First-principles data

Compound, Symmetry, Case, Functional, Remark, Result, experimental value
V8Ga, R-3, (02-21) surface, r²SCAN, -, surface energy γ 2.44 J/m², -
monoclinic indium niobate, -, -, r²SCAN, -, cell volume per atom 12.1 Å3/atom, volume 11.96 Å³/atom (diffraction)
Ba2ZnSe3, Pnma, -, r2SCAN+rVV10, -, cell volume per atom 29.5 Å3/atom, -
charge-disproportionated calcium ferrate(IV), -, -, HSE06, -, cell volume per atom 10.6 Å3/atom, -
tolovkite (IrSbS), P213, -, the RPA on formation and cohesion (on r2SCAN's orbitals), -, cohesive energy E_coh from ACFDT-RPA 4.82 eV/atom; formation energy in the random phase approximation -0.59 eV/atom, -
NaTl2InF6, Fm-3m, -, r²SCAN, -, shear modulus G 23 GPa; tensile modulus 59 GPa, -
Lu2Co3Ru, R-3m, no spin, r²SCAN, -, formation enthalpy -0.13 eV/atom, -
Ca2AlCrO5, Ima2, -, r²SCAN, -, shear modulus G 83 GPa; tensile modulus 210 GPa, -
La3CuO6, P2/m, -, r2SCAN+U, -, ρ_calc 6.43 g/cc; energy above the lowest-energy combination of other phases 8 meV per atom, -
K3PtH5, P4/mbm, -, r²SCAN, -, net magnetization 0.00 μ_B/atom, -
ScSbTe3, R3m, -, r2SCAN+rVV10, -, cell volume per atom 31.2 Å3/atom, -
Ca2Au2Al, C2/c, -, r²SCAN, -, ρ_calc 7.14 g/cc; energy above the lowest-energy combination of other phases 53 meV per atom; E_coh per atom 3.66 eV/atom; DOS(EF) 0.54 per eV per atom, -
Mg2FeO4, Cmmm, -, r2SCAN+U, -, cell volume per atom 10.2 Å3/atom, -
Li4Ti9O20, I41/a, -, r2SCAN+U, -, ρ_calc 3.53 g/cc; energy above the lowest-energy combination of other phases 43 meV per atom, -
Sc5O7, P-1, (-112) surface, r²SCAN, -, surface energy γ 1.08 J/m², -
simple cubic arsenic, -, no spin, r²SCAN, -, ρ_calc 6.28 g/cc; E_coh per atom 2.71 eV/atom; DOS(EF) 0.394 per eV per atom, "As (R-3m): cohesive energy 302 kJ/mol (atomisation energy); As (α, R-3m): density 5778 kg/m³ (299 K)"
Hf2Ni, I4/mcm, "(100) surface, no spin", r²SCAN, -, work function 3.82 eV, -
defect chalcopyrite mercury gallium selenide, I-4, -, r2SCAN+rVV10, -, formation enthalpy -0.60 eV/atom, -
chalcopyrite MgSnAs2, -, (001) surface, r²SCAN, -, surface energy γ 0.75 J/m², -
V4Zn, I4/mmm, (110) surface, r²SCAN, -, work function 4.57 eV, -
Sc2Fe3Al, P63/mmc, -, r²SCAN, -, max. atomic moment 2.42 μB; magnetization 0.00 T; Fermi-level spin polarization magnitude 0.00 %; min(E_non-FM) − EFM -22 meV per magnetic atom, -
Sc3Sb2S, P-3m1, -, the RPA on formation and cohesion (on r2SCAN's orbitals), -, cohesive energy E_coh from ACFDT-RPA 4.68 eV/atom; formation energy in the random phase approximation -1.34 eV/atom, -
boron trioxide-II, -, -, DD-RSH-CAM, -, offset of the lowest direct gap above the band gap calculated with DD-RSH-CAM 0.19 eV, -
inverse spinel zinc orthostannate, Imma, -, r²SCAN, -, high-frequency dielectric constant ε∞ (r2SCAN) 4.08, "Zn2SnO4 (Fd-3m): electronic permittivity 4.06 (film, optical reflectance)"
MnRh3, Pm-3m, -, r²SCAN, -, shear modulus G 114 GPa; tensile modulus 292 GPa, -
MnCuAl2, P4/mmm, -, r²SCAN, -, calculated electronic band gap 0.00 eV, -
LiC3O3N3H3Cl, R3m, -, HSE06, -, calculated minimum direct band gap 6.45 eV, -
K2Na4Zn2O5, P42/mnm, -, HSE06, -, calculated electronic band gap 2.75 eV, -
calcium metagermanate wollastonite, -, -, G0W0 with the Bethe-Salpeter equation (from r2SCAN), "estimated for the indirect exciton, with the direct one at 5.90 eV", calculated Eg^opt (G0W0+BSE) 5.76 eV, -
Ti3SnO, Cmcm, -, r²SCAN, -, shear modulus G 48 GPa; tensile modulus 130 GPa, -
α-silver aluminate, -, -, r²SCAN, -, bulk elastic modulus 176 GPa, -
MgRh2P, Pnma, (110) surface, r²SCAN, -, work function 4.38 eV, -